{"formula": "FeSb3", "sg": "Im-3", "xc": "r2SCAN", "net magnetization [μB per atom]": 0.0}
{"formula": "cubic Ti2RuAl", "sg": "Fm-3m, #225", "xc": "PBEsol", "net magnetization [μB per atom]": 0.0}
{"formula": "LiAgF4", "sg": "Pmna", "xc": "r2SCAN", "net magnetization [μB per atom]": 0.0}
{"formula": "cubic K4HfS4", "sg": "P-43m, #215", "xc": "HSEsol", "net magnetization [μB per atom]": 0.0}
{"formula": "trigonal AgYTe2", "sg": "P3m1, #156", "xc": "r2SCAN", "net magnetization [μB per atom]": 0.0}
{"formula": "tetragonal Fe2RuP", "sg": "I-4, #82", "xc": "r2SCAN", "net magnetization [μB per atom]": 1.4}
{"formula": "rhombohedral MnFeCo3", "sg": "R3m, #160", "xc": "r2SCAN", "net magnetization [μB per atom]": 2.4}
{"formula": "orthorhombic TlCuHgTeSe", "sg": "Pnma, #62", "xc": "r2SCAN+rVV10", "net magnetization [μB per atom]": 0.0}
{"formula": "NaF3", "sg": "R-3m", "xc": "PBE", "net magnetization [μB per atom]": 0.0}
{"formula": "ScNiZn", "sg": "Cmcm", "xc": "r2SCAN", "net magnetization [μB per atom]": 0.0}
{"formula": "cubic ZrNbCo4", "sg": "F-43m, #216", "xc": "PBEsol", "net magnetization [μB per atom]": 0.0}
{"formula": "hexagonal RaVO3", "sg": "P63/mmc, #194", "xc": "r2SCAN+U", "net magnetization [μB per atom]": 0.0}
{"formula": "CrB-type YSi", "xc": "r2SCAN", "net magnetization [μB per atom]": 0.0}
{"formula": "hexagonal NaNbN2", "sg": "P63/mmc, #194", "xc": "r2SCAN+rVV10", "net magnetization [μB per atom]": 0.0}
{"formula": "orthorhombic CsMnFeS3", "sg": "C2221, #20", "xc": "r2SCAN", "net magnetization [μB per atom]": 0.0}
{"formula": "tetragonal K2NiPdF6", "sg": "P4/m, #83", "xc": "r2SCAN+U", "net magnetization [μB per atom]": 0.0}
{"formula": "antifluorite K2Te", "xc": "r2SCANh", "net magnetization [μB per atom]": 0.0}
{"formula": "As2S3", "sg": "Cm", "xc": "vdW-DF-cx", "net magnetization [μB per atom]": 0.0}
{"formula": "La2Ru2I", "sg": "P-6m2", "xc": "r2SCAN+rVV10", "remark": "the magnetic order is undecided", "net magnetization [μB per atom]": 0.3}
{"formula": "NbI2Br", "sg": "C2/m", "xc": "r2SCAN+rVV10", "net magnetization [μB per atom]": 0.0}
{"formula": "orthorhombic YNiAl3", "sg": "Pnma, #62", "xc": "r2SCAN", "net magnetization [μB per atom]": 0.0}
{"formula": "orthorhombic MgAlPS", "sg": "Pca21, #29", "xc": "r2SCAN", "net magnetization [μB per atom]": 0.0}
{"formula": "cubic Ba2BiScO6", "sg": "Fm-3m, #225", "xc": "PBE", "net magnetization [μB per atom]": 0.0}
{"formula": "rhombohedral ordered Ba2SbI0.5Br0.5", "sg": "R-3m, #166", "xc": "r2SCAN+rVV10", "net magnetization [μB per atom]": 0.0}
{"formula": "monoclinic FeRuO4", "sg": "P21/c, #14", "xc": "r2SCAN", "net magnetization [μB per atom]": 0.0}
{"formula": "double perovskite Ca2CrSbO6", "xc": "r2SCAN", "net magnetization [μB per atom]": 0.3, "measured": "saturation moment per atom 0.236 μB (powder, 5 K, magnetometry)"}
{"formula": "orthorhombic Tl2Pt3S4", "sg": "Immm, #71", "xc": "r2SCAN+rVV10", "net magnetization [μB per atom]": 0.0}
{"formula": "tetragonal Cs3Br2Cl3", "sg": "P4/mmm, #123", "xc": "r2SCAN", "net magnetization [μB per atom]": 0.0}
{"formula": "BaPb2Cl6", "sg": "P31c", "xc": "r2SCAN+rVV10", "net magnetization [μB per atom]": 0.0}
{"formula": "FeSb2O6", "sg": "Immm", "xc": "r2SCAN+U", "remark": "the magnetic order is undecided", "net magnetization [μB per atom]": 0.0}
{"formula": "tetragonal CuGaI4", "sg": "I-42m, #121", "xc": "r2SCAN+rVV10", "net magnetization [μB per atom]": 0.0}
{"formula": "trigonal YbAl2Ge2", "sg": "P-3m1, #164", "xc": "r2SCAN", "net magnetization [μB per atom]": 0.0}